Bi3O2S3 in #139 / PET-OMAD-S+D3(BJ) (machine-learned potential) / atomic volume: 19.6 Å³ per atom [measured: volume = 20.31 Å³/atom (diffraction)]
Pt2Si3 in P63/mmc, +1% biaxial strain in the (10-10) plane / HSE06 hybrid DFT / computed electronic band gap: 0.00 eV
Heusler MgNi2Sb / PET-OMat-S (machine-learned potential) / longitudinal wave speed cL in a polycrystal: 4.628 km/s / vt (polycrystal): 2.194 km/s / ΘD (elastic): 300.0 K
Ga2SSe in #160 / PBEsol+D3 / atomic volume: 22.5 Å³ per atom
Ag2TlNbO4 in I-42m / SCAN (remark: doubtful: it relaxed to a cell whose proportions differ from the given one's by over 8%) / atomic volume: 16.6 Å³ per atom
intermetallic Pd7Cu in #139 / vdW-DF3-opt2 / atomic volume: 14.6 Å³ per atom
Ge3Si3C8 in R3m / MACE-MPA-0 (machine-learned potential) / atomic volume: 10.7 Å³ per atom
BaCuScSeTe2 in #36 / GGA-PBEsol / atomic volume: 26.9 Å³ per atom
CuAgSe3 in C2 / MACE-MPA-0 (machine-learned potential) / lowest Γ-point phonon frequency excluding acoustic modes (imaginary reported as negative): 26.25 cm^-1
zirconium titanium palladium silicide ZrTiPd2Si2 in #160 / HSEsol / computed direct gap Eg,dir: 1.674 eV
zirconium molybdenum oxide ZrMo2O8 in #12, +1.6% strain along [001], no Poisson relaxation / vdW-DF-cx / direction-averaged hole mass mh (harmonic mean): 2.241 m₀
O8Si2SnZr in #82, (001) in-plane biaxial strain of -3% / SevenNet-0 (machine-learned potential) / atomic volume: 9.9 Å³ per atom
AuAg5Sn6 in P-3m1 / PET-OMat-S (machine-learned potential) / C11: 58.50 GPa / C12: 67.28 GPa / C13: 42.49 GPa / C33: 92.57 GPa / C44: 18.53 GPa
zirconium platinum germanide ZrPt3Ge4 in #6 / r2SCAN meta-GGA / atomic volume: 17.7 Å³ per atom
C28H30O2S2 in #2, 2 GPa / rVV10 / direction-averaged hole mass mh (harmonic mean): 1.701 m₀
zinc arsenide ZnAs2 in #164 / r2SCAN+D4 (remark: doubtful: it includes the strain energy of another functional's geometry) / formation energy per atom: 0.10 eV/atom [measured: ZnAs2 (P21/c): formation enthalpy = -73.61 kJ/mol, or -0.2543 eV/atom (emf of a molten-salt cell)]
intermetallic Fe3Co3Pd2 in #69 / HSE06 hybrid DFT / density of electronic states g(E) within roughly 0.2 eV on either side of the Fermi level: 0.390 states/eV per atom / spin polarization near the Fermi level: -43.15 % / largest local magnetic moment (spin contribution): 3.335 Bohr magnetons
GeO6Si2 in #21 / mBJ / computed electronic band gap: 7.24 eV
intermetallic TiCu3 in #221 / HISS / magnetic moment: 0.65 μ_B/atom
AuSnSb in P-43m / GGA-PBEsol (remark: doubtful) / density of electronic states g(E) within roughly 0.4 eV on either side of the Fermi level: 0.336 states/eV per atom / energy relative to the F-43m ordering: 3.451 meV per atom
lithium sodium bismuth selenide LiNaBi2Se4 in #10 / BEEF-vdW (remark: doubtful: it includes the strain energy of another functional's geometry) / formation energy per atom: -0.73 eV/atom
GeSi5 in P3m1, -2.4% uniaxial strain along [11-20] / B3LYP / computed electronic band gap: 1.33 eV
CLiN in #62 / PET-MAD-S 1.6 (machine-learned potential) / atomic volume: 17.6 Å³ per atom [measured: volume = 17.69 Å³/atom (diffraction)]
F6NO2Ta in #12 / HSE06+D3(BJ) / computed direct gap Eg,dir: 6.005 eV
Br2H2Hf2SeTe in #6 / SevenNet-l3i5+D3(BJ) (machine-learned potential) / modulus of rigidity (Hill average): 26.65 GPa / Hill Young's modulus EH: 70.37 GPa / Hill-averaged Poisson ratio: 0.320
GaB2P2Sb in P3m1 / vdW-DF3-opt1 / computed electronic band gap: 0.25 eV
yttrium lithium germanide Y3Li4Ge4 in #71 / r2SCAN meta-GGA / calculated density: 4.710 g cm⁻³ / avg. NN distance rNN: 2.683 angstrom / lattice parameter along the a axis: 4.304 angstrom / lattice parameter b: 6.700 angstrom / unit cell dimension c: 14.30 angstrom / mean Li-site bond distance (CN = 5): 2.587 angstrom
Ca2CuO8PbSi2 in #164 / HSE06 hybrid DFT / largest local magnetic moment (spin contribution): 0.822 Bohr magnetons
PbZrSe3 in Pm-3m / DFT-LDA / formation energy per atom: -0.64 eV/atom
CdLa2O2PdSb2 in #115, at the lattice parameters of La2PdZnSb2O2 / BLYP / density of electronic states g(E) within roughly 0.2 eV on either side of the Fermi level: 0.321 states/eV per atom
intermetallic Ni5Cu in #187, (0001) in-plane biaxial strain of +1.5%, no out-of-plane cell relaxation / GGA-PBEsol / magnetic moment: 0.48 μ_B/atom
Mn3Co4Al in Cmmm, +2.25% biaxial strain in the (001) plane, other dimensions held / GGA-PBEsol / magnetic moment: 1.51 μ_B/atom